DFT results

At the vdW-DF-cx level, magnesium titanate (MgTiO$_3$) (space group R3m, no. 160) shows a theoretical band-gap energy of 2.3 eV. In the lab, MgTiO3 (R-3) shows a band gap of 3.7 eV (298 K).

According to PBE, strontium titanate (SrTiO$_3$) (space group Amm2, no. 38) (+1% biaxial strain in the (010) plane) has a unit-cell parameter a of 3.969 Å, a b lattice parameter of 5.564 Å, a c lattice constant of 5.668 Å, a mass density of 4.868 g/cm3, an avg. NN distance r$_{NN}$ of 2.062 Å and a shortest Sr–neighbor distance in the first coordination shell of 2.690 Å. Experimentally, unstrained SrTiO3 (tausonite, cubic perovskite, Pm-3m) has a density of 5.12 g/cm³.

At the PBE level, an ultrathin sheet of SnZnTe$_2$ (remark: doubtful) shows an E$_{vac}$ − E$_{VBM}$ of 5.7 eV.

At the PBE level, InGaAlP$_3$ (space group Cm, no. 8) (Cm order with 57% unlike pairs) shows an E$_f$ of -0.4 eV atom⁻¹.

According to EAM (force field), titanium (Ti) (space group P6/mmm, no. 191) has a Voigt–Reuss–Hill shear modulus of 32.28 GPa, a VRH Young's modulus of 87.99 GPa, a single-crystal elastic constant C11 of 178.7 GPa, a single-crystal elastic constant C12 of 100.5 GPa, a single-crystal elastic constant C13 of 47.25 GPa and a single-crystal elastic constant C33 of 214.7 GPa. Measurements on it find a shear modulus of 60 GPa (polycrystal, resonant ultrasound), a Young's modulus of 152 GPa (polycrystal, resonant ultrasound), a C11 of 178.9 GPa (300 K, measured polycrystal stiffness), a C12 of 90.2 GPa (300 K, measured polycrystal stiffness), a C13 of 60.8 GPa (300 K, measured polycrystal stiffness) and a C33 of 228.4 GPa (300 K, measured polycrystal stiffness).

At the revTPSS level, GeSnC (space group P3m1) shows an average DOS within approximately ±0.2 eV of the Fermi level of 0.394 states/eV per atom.

At the PBEsol level, gallium nitride (GaN) shows a single-crystal elastic constant C33 of 380.3 GPa, a single-crystal elastic constant C44 of 91.14 GPa, a Hill-averaged Poisson ratio of 0.266, a H$_V$ (empirical estimate) of 16.14 GPa, an isotropic aggregate V$_P$ of 7.406 km/s and a transverse wave speed c$_T$ in a polycrystalline solid of 4.182 km/s. In experiments on it, the C33 is 398 GPa (single crystal, 300 K), the C44 is 105 GPa (wurtzite, single crystal, bulk), the Poisson's ratio is 0.23 (wurtzite), the nanoindentation hardness is 15.5 GPa (wurtzite, 300 K), the longitudinal speed of sound is 8 km/s (wurtzite) and the transverse speed of sound is 4.444 km/s (single crystal, average of measured single-crystal elastic constants).

According to PET-OMAD-S (machine-learned potential), ordered In$_{0.5}$Al$_{0.5}$As$_{0.5}$Sb$_{0.5}$ (space group R3m, no. 160) (-1.5% uniaxial strain along [0001]) has an energy relative to the unstrained structure of 1.652 meV atom⁻¹ and a uniaxial normal stress (compression negative) of -1.211 GPa.

According to LDA, Al$_2$NP (space group R3m, no. 160) (-1.5% uniaxial strain along [0001]) has an average volume per atom of 15 Å3/atom.

According to LDA, AlB2-type scandium diboride (at 6 GPa) has an average DOS within approximately ±0.2 eV of the Fermi level of 0.296 states/eV per atom and an average Fermi velocity of 6.142 10⁵ m/s.

According to MACE-MPA-0 (machine-learned potential), In$_5$AlP$_6$ (space group P-4m2, no. 115) (-1.2% uniaxial strain along [001]) has an energy relative to the unstrained structure of 0.593 meV atom⁻¹ and a uniaxial normal stress (compression negative) of -0.611 GPa.

According to PBEsol, HfZr$_5$N$_6$ (space group Pmmm, no. 47) (+1.8% shear strain between [010] and [100]) has an average DOS within approximately ±0.4 eV of the Fermi level of 0.314 states/eV per atom, an energy relative to the unstrained structure of 1.620 meV atom⁻¹ and a shearing stress (τ) of 2.356 GPa.

At the PBEsol level, a sheet of BiSbTe3 (+2% biaxial strain in its plane) shows a min. optical phonon freq. at Γ (imag. as negative) of 41.23 cm^-1.

At the MACE-MPA-0 (machine-learned potential) level, Rb$_4$FeSbCl$_{12}$ (space group P4/mmm, no. 123) (-1% biaxial strain in the (001) plane) shows an energy relative to the unstrained structure of 1.071 meV atom⁻¹ and an average in-plane stress (tensile positive) of -0.083 GPa.

At the LDA level, Sb4N5 (space group I4/m) (remark: doubtful: it includes the strain energy of another functional's geometry) shows an E$_f$ of 0.5 eV atom⁻¹.

According to LDA, Pt (space group Fm-3m) (remark: doubtful) has an average DOS within approximately ±0.4 eV of the Fermi level of 1.454 states/eV per atom.